DFT results

| formula | space group | theory | cell volume per atom [Å^3/atom] | experimental value |
|---|---|---|---|---|
| VGeO$_4$ | Cmmm | PBEsol | 10 | - |
| cubic Ag$_2$O | - | PBE | 19 | volume 17.98 Å³/atom (diffraction) |